{"compound": "FeCo₂Sn", "space_group": "P4/mmm", "system": "+1.6% biaxial strain in the (001) plane", "experimental value": "FeCo2Sn (Fm-3m): saturation moment per atom = 1.295 μB (film, 5 K, magnetometry)", "method": "optPBE-vdW", "magnetization M [μB/atom]": 1.36}
{"compound": "Mn₃IrRhSe₈", "space_group": "Cm", "method": "HSE", "remark": "not the ground state", "magnetization M [μB/atom]": 0.85}
{"compound": "CeBiTe", "space_group": "P4/nmm", "system": "-4.5% biaxial strain in the (100) plane", "method": "r2SCAN+SOC", "remark": "doubtful: the cells may be in different spin or electronic states, so their differences needn't come from the stated change", "magnetization M [μB/atom]": 0.26}
{"compound": "MnPtTe", "space_group": "R3m", "system": "-1% uniaxial strain along [1-100]", "method": "r²SCAN", "magnetization M [μB/atom]": 0.00}
{"compound": "CrPSe₃", "space_group": "C2/m", "method": "HSE", "magnetization M [μB/atom]": 0.57}
{"compound": "CoIrAgCu", "space_group": "Pmm2", "method": "r2SCAN+rVV10", "magnetization M [μB/atom]": 0.66}
{"compound": "VOCl", "system": "2D form, +2.4% biaxial strain in its plane", "method": "GGA-PBEsol", "magnetization M [μB/atom]": 0.67}
{"compound": "MnAgCuAl", "space_group": "F-43m", "method": "PBEsol+SOC", "magnetization M [μB/atom]": 0.90}
{"compound": "MgFeIrSn", "space_group": "F-43m", "method": "optB88-vdW", "magnetization M [μB/atom]": 0.53}
{"compound": "NpBr₄", "space_group": "I4₁/amd", "system": "+0.75% biaxial strain in the (100) plane", "method": "GGA-PBEsol", "magnetization M [μB/atom]": 0.60}
{"compound": "HNiOCl", "space_group": "Cm", "system": "spins up-up-down", "method": "GGA-PBEsol", "magnetization M [μB/atom]": 0.17}
{"compound": "MnAl₂Ge", "space_group": "Cmcm", "system": "spins ferromagnetic", "method": "MS1", "magnetization M [μB/atom]": 0.22}
{"compound": "MnFeCo₃Ni₃", "space_group": "P4mm", "system": "+2.4% biaxial strain in the (001) plane", "method": "LDA", "magnetization M [μB/atom]": 1.24}
{"compound": "MnAl", "space_group": "Pm-3m", "method": "LDA", "magnetization M [μB/atom]": 0.90}
{"compound": "U₂Cu₄As₅", "space_group": "I4/mmm", "method": "PBEsol+D3(BJ)", "magnetization M [μB/atom]": 0.29}
{"compound": "Ti₆Co₅Ir", "space_group": "Immm", "system": "+2% uniaxial strain along [010]", "method": "r²SCAN", "magnetization M [μB/atom]": 0.45}
{"compound": "FeMnCo₂Ni₈", "space_group": "P-31m", "method": "HISS", "magnetization M [μB/atom]": 1.44}
{"compound": "Hf₃CuCo₂", "space_group": "P-3m1", "method": "r²SCAN", "magnetization M [μB/atom]": 0.22}
{"compound": "Ba₂RuFeO₆", "space_group": "P4/mmm", "system": "P4/mmm order with 67% unlike pairs", "method": "HSE", "magnetization M [μB/atom]": 0.80}
{"compound": "CaCoPtSi₂", "space_group": "I-4m2", "method": "r²SCAN", "magnetization M [μB/atom]": 0.17}
{"compound": "Ti₂FePd₉", "space_group": "P4/mmm", "method": "optPBE-vdW", "magnetization M [μB/atom]": 0.36}
{"compound": "PdF2-type NiF₂", "method": "r²SCAN", "magnetization M [μB/atom]": 0.67}
{"compound": "Mg₇MnO₈", "space_group": "P4/mmm", "method": "PBEsol+U", "magnetization M [μB/atom]": 0.31}
{"compound": "Mn₂CoAuSb₂", "space_group": "P-4m2", "method": "mBEEF", "magnetization M [μB/atom]": 1.37}
{"compound": "L10 NiPt", "system": "+4.5% shear strain between [001] and [100]", "experimental value": "unstrained Ni0.5Pt0.5 (alloy, Fm-3m): saturation moment per atom = 0.22 μB (average moment per atom)", "method": "GGA-PBEsol", "magnetization M [μB/atom]": 0.46}
{"compound": "La₂CrRu₃P₄", "space_group": "P-4m2", "method": "HSE", "magnetization M [μB/atom]": 0.34}
{"compound": "BaYMn₄P₄", "space_group": "P4/mmm", "system": "at 3 GPa", "method": "LDA", "magnetization M [μB/atom]": 0.65}
{"compound": "FeCuAl", "space_group": "P4/nmm", "system": "spins parallel", "method": "r²SCAN", "magnetization M [μB/atom]": 0.74}
{"compound": "CuAs₂O₆", "space_group": "P-1", "method": "r²SCAN", "magnetization M [μB/atom]": 0.11}
{"compound": "MnFe₆Ge", "space_group": "P-6m2", "method": "r²SCAN", "magnetization M [μB/atom]": 2.51}
{"compound": "MnFe3PdNi", "space_group": "Pm", "method": "LDA", "magnetization M [μB/atom]": 1.40}
{"compound": "RhNi₄", "space_group": "I4/mmm", "method": "LDA", "magnetization M [μB/atom]": 0.58}